First-principles data

With r²SCAN, we obtain for Sc₂CrNi₉ (P4/mmm) a magnetic moment of 0.09 μB/atom.
Calculations on PdS (P6₃/mmc) with r²SCAN yield a cell volume per atom of 16.3 Å³/atom. In the lab, PdS (P42/m) shows a volume of 17.07 Å³/atom (diffraction).
Calculations on Mn₂FePtNi₂ (P4mm) with GGA-PBEsol yield a reflectance (589 nm) of 58.63 %, an imaginary part of the refractive index at 589 nm of 3.621, an index of refraction at 193 nm of 1.205 and an imaginary part of the refractive index at 193 nm of 1.803.
Calculations on CuNiO₂ (C2/m) (collinear up-up-down state) with GGA-PBEsol yield an average nearest-neighbor distance of 1.974 Å.
Calculations on Pd₂Pt₂Cu (Cmcm) with HSE yield a calculated energy band gap of 0.00 eV.
Calculations on CsAuC₂ (P4₂/mmc) with HSE yield a cell volume per atom of 30.9 Å³/atom.
With N12, we obtain for EuHg₂ (P6/mmm) a magnetic moment of 2.33 μB/atom.
Calculations on WTa2S4Se2 (P-6m2) (-1.5% biaxial strain in the (0001) plane) with rev-vdW-DF2 yield a cell volume per atom of 19.7 Å³/atom.
With PBEsol+DMFT, we obtain for SnZrMoSe6 (P3m1) a highest long-lived on-site d-electron moment in the paramagnetic (PM) phase of 0.650 μ_B, a largest equal-time local magnetic moment of any d shell of 2.002 μ_B and a mass enhancement factor of 1.512.
Calculations on Ni₂CoSi (F-43m) with HSE yield a ΔEf of -0.11 eV per atom.
With r²SCAN, we obtain for Ba₂VInAl₂S₈ (P-42m) (remark: doubtful) an effective mass of electrons of 3.29 mₑ.
Calculations on W2Co (Cmcm) with r²SCAN yield a mean density of states in a window of roughly ±0.2 eV centred on EF of 0.564 states/eV per atom.